Simulation summary

C6H8Cl2N2Pd (space group No. 13) by rMS-RPBEl (remark: doubtful: it includes the strain energy of another functional's geometry) => ΔH_f -0.15 eV/atom
K2CuAuC4 (space group No. 123) by DFT (r2SCAN) => ΔH_f 0.12 eV/atom
MgIn2GaSn2 (space group No. 72) by r2SCAN+D3(BJ) => ΔH_f 0.00 eV/atom
LaRu12B6 (space group R-3m) by DFT (PBEsol) => ΔH_f -0.25 eV/atom
Ga4GeSb2Se (space group No. 121) by PET-MAD-S 1.6 (machine-learned potential) => ΔH_f -0.26 eV/atom
TiAgAl (space group P63/mmc) by optB88-vdW => ΔH_f -0.17 eV/atom
In4GaAs5 (space group No. 166) by DFT (PBEsol) => ΔH_f -0.05 eV/atom
CsAg3F6 (space group No. 65) by SOGGA => ΔH_f -1.38 eV/atom
Nb3VO6 (space group No. 182) by DFT (r2SCAN) => ΔH_f -2.68 eV/atom
BaHfP2 (space group No. 166) by SCAN+rVV10 => ΔH_f -1.28 eV/atom
TaNb2Cr2N5 (space group Imm2) by MACE-MPA-0 (machine-learned potential) => ΔH_f -0.73 eV/atom
Cd8SeTe7 (space group Pmm2) by LAK (remark: doubtful: it includes the strain energy of another functional's geometry) => ΔH_f -0.63 eV/atom
Hf4Ir3RhPt4Zn4 (space group P-43m) by DFT (PBEsol) => ΔH_f -0.77 eV/atom
zinc(II) selenide (ZnSe) (space group No. 225) by RPA@r2SCAN => ΔH_f -0.59 eV/atom; vs lab value: ZnSe (zincblende, F-43m): formation enthalpy -163.2 kJ/mol (300 K)
Pt2MoTeSe5 (space group No. 8) by WC => ΔH_f -0.32 eV/atom
WAu5 (space group P-62m) by DFT (r2SCAN) (remark: doubtful: it includes the strain energy of another functional's geometry) => ΔH_f 0.33 eV/atom
KSrAs (space group P4/nmm) by LAK => ΔH_f -0.88 eV/atom
Ta2CrZn (space group No. 123) by hybrid DFT (HSE06) => ΔH_f 0.16 eV/atom
Rh5RuAl6 (space group No. 65) by DFT (PBEsol) => ΔH_f -1.05 eV/atom
Mn2Co4SiGe (space group No. 123) by optB88-vdW (remark: doubtful: it includes the strain energy of another functional's geometry) => ΔH_f -0.29 eV/atom
PtTi4Al5 (space group No. 83) by DFT (PBEsol) => ΔH_f -0.48 eV/atom
2H-tantalum(IV) telluride by RPA@r2SCAN => ΔH_f -0.42 eV/atom
Cu2NiSn (space group No. 129) by DFT (PBEsol) => ΔH_f -0.07 eV/atom; vs lab value: Cu2NiSn (alloy, Fm-3m): formation enthalpy -56.39 kJ/mol (298 K, tin solution drop calorimetry)
Mg2Hf2Zr (space group No. 139) by DFT (PBEsol) => ΔH_f 0.03 eV/atom
Co4Au5 (space group I4/mmm), spins ferromagnetic by DFT (PBEsol) => ΔH_f 0.21 eV/atom
ZnBi2O4 (space group No. 12) by r2SCAN+rVV10 (remark: doubtful: it relaxed to a cell whose proportions differ from the given one's by over 8%) => ΔH_f -1.27 eV/atom
Y2Cr3Al (space group No. 166) by optPBE-vdW => ΔH_f 0.14 eV/atom
NbTiCSi (space group R3m) by PET-MAD-S 1.6 (machine-learned potential) => ΔH_f -0.70 eV/atom
SrCaAu2In2 (space group No. 164) by DFT (PBEsol) => ΔH_f -0.66 eV/atom
C3H5NO2 (space group No. 2) by r2SCAN+D3(BJ) => ΔH_f -0.50 eV/atom
TiNbSnS6 (space group No. 163) by rev-vdW-DF2 => ΔH_f -0.99 eV/atom
Ba2SrIrO6 (space group No. 225) by MS2 (remark: doubtful: it includes the strain energy of another functional's geometry) => ΔH_f -2.20 eV/atom